* MnFe2Al3 (P4/mmm), at 8 GPa: GGA-PBEsol net magnetic moment 0.5 μB/atom
* CdNi₆Ti (No. 123): r²SCAN+rVV10 net magnetic moment 0.2 μB/atom
* Co₆NbHfSc₄ (No. 139): GGA-PBEsol net magnetic moment 0.2 μB/atom
* UAg₃O₄ (No. 139): r²SCAN+SOC net magnetic moment 0.1 μB/atom
* CrAsSiO (P4/nmm): HSE net magnetic moment 0.0 μB/atom
* PbMn₃ (No. 221): AM05 (remark: not the ground state) net magnetic moment 2.7 μB/atom
* TiCo2Pt (P4/mmm), -1.5% biaxial strain in the (001) plane: r²SCAN (remark: doubtful) net magnetic moment 0.5 μB/atom
* Ni₅Cr (No. 65), fixed WNi₅ cell: DFT-LDA net magnetic moment 0.3 μB/atom
* L12 Pt₃Fe, under biaxial strain of +1.6% in the (001) plane: r²SCAN+rVV10 (remark: not the ground state) net magnetic moment 1.2 μB/atom; vs experiment: unstrained Fe0.25Pt0.75 (alloy, Fm-3m): saturation moment per atom 0.94 μB (4.2 K, magnetization)
* Au₅Co (No. 65): BLYP (remark: not the ground state) net magnetic moment 0.3 μB/atom
* Ir₃Fe (No. 123): BLYP net magnetic moment 0.0 μB/atom
* Zn₃Fe₃Ru₂OsTa₃ (No. 44): HSE net magnetic moment 0.5 μB/atom
* NbTiY₂Ge₂ (No. 115): WC net magnetic moment 0.0 μB/atom
* Fe₅Nb (No. 216), under 6 GPa pressure: WC net magnetic moment 1.5 μB/atom
* GaInTiY (No. 216): r²SCAN (remark: not the ground state) net magnetic moment 0.5 μB/atom
* RuCdF₆ (No. 148): DFT-LDA net magnetic moment 0.2 μB/atom